* Cs2BaPbI6 (P4/mmm): DFT-LDA computed Eg^dir 1.887 eV
* Sn3SiO8 (R-3), +3% uniaxial strain along [11-20]: PBE0 computed Eg^dir 3.546 eV
* YSc2N3 (Cmcm), -1.5% uniaxial strain along [010]: HSE06 hybrid DFT computed Eg^dir 1.542 eV
* digallium trisulfide (#44): HSE06@PBE computed Eg^dir 2.820 eV; vs expt.: Ga2S3 (Cc): band gap = 3.2 eV
* ordered Hf0.75Zr0.25O2 (#38): AM05 computed Eg^dir 4.453 eV
* beta-NaS (P63/mmc), at 2 GPa: HSE06@PBE computed Eg^dir 2.343 eV
* cubic perovskite thallium cadmium trichloride: GW (G0W0 from LDA) computed Eg^dir 4.513 eV
* lithium bismuthate (#15), using the LiNbO3 cell parameters: PBE0@PBE computed Eg^dir 3.671 eV; vs expt.: unstrained LiBiO3 (Pccn): optical gap = 1.8 eV (diffuse reflectance)
* tetragonal barium titanium oxide, +1.6% biaxial strain in (110), no Poisson relaxation: PBEsol0 computed Eg^dir 4.319 eV; vs expt.: unstrained BaTiO3 (P4mm): smallest direct gap = 3.05 eV (298 K, optical absorption)
* SnZn3Hf4O12 (#204): HSE06 hybrid DFT computed Eg^dir 4.894 eV
* LiAgTa2O6 (#146): GW (G0W0 from PBE) computed Eg^dir 3.777 eV
* In2PBr, sheet: HSE06@PBE computed Eg^dir 1.459 eV
* InAl2As2P (P3m1): r2SCAN+SOC computed Eg^dir 1.902 eV
* Ga4Al2As5Sb (#6): HSE06 hybrid DFT computed Eg^dir 1.078 eV
* InScO3 (#194): DFT (PBEsol) computed Eg^dir 2.487 eV
* Sr3Hf2SnO9 (P-3m1), -0.8% biaxial strain in the (0001) plane: WC computed Eg^dir 4.524 eV
* InGa2As3 (P3m1): r2SCAN meta-GGA computed Eg^dir 0.308 eV
* GeSb2Se2Te2, ultrathin sheet: HSE06@PBE computed Eg^dir 1.014 eV
* Hf2ZrO6 (P-3m1): vdW-DF2 computed Eg^dir 3.772 eV
* YScH6O6 (#174): HSE06 hybrid DFT computed Eg^dir 5.962 eV
* BaMg2Bi2 (#164), (0001) in-plane biaxial strain of +1.5%: PBE0 computed Eg^dir 1.525 eV
* HfZrTiSiO8 (I-4m2), +2% biaxial strain in the (110) plane, other dimensions held: HSE03 computed Eg^dir 4.876 eV
* InAlO3 (R3m): GW (G0W0 from PBEsol) computed Eg^dir 4.194 eV
* YSeH (#187), uniaxial [11-20] strain of +1.2%: GW (G0W0 from PBE) computed Eg^dir 2.895 eV
* Ba2ZnBi2 (#72): RPBE (remark: doubtful: the gap is so narrow that the bands may be crossed or inverted) computed Eg^dir 0.380 eV
* HfZrTi2O8 (C222), +3% uniaxial strain along [010]: DFT (PBEsol) computed Eg^dir 2.358 eV
* cadmoselite (cadmium(II) selenide): GW (G0W0 from PBE) computed Eg^dir 1.217 eV; vs expt.: band gap = 1.7 eV (bulk)
* Cs2LiBiI6 (P4/mmm): HSE06@PBE computed Eg^dir 0.870 eV
* rock-salt thallous bromide (#225): GW (G0W0 from LDA) computed Eg^dir 3.134 eV; vs expt.: TlBr (Pm-3m): smallest direct gap = 3.05 eV (optical)
* Tl2InI3 (#65), pressure: 4.5 GPa: PW91 computed Eg^dir 0.791 eV
* SrMgF4 (P4/mmm): DFT-LDA computed Eg^dir 5.689 eV
* SrAl6HfO12 (#5), (001) in-plane biaxial strain of +0.75%: DFT (PBE) computed Eg^dir 3.415 eV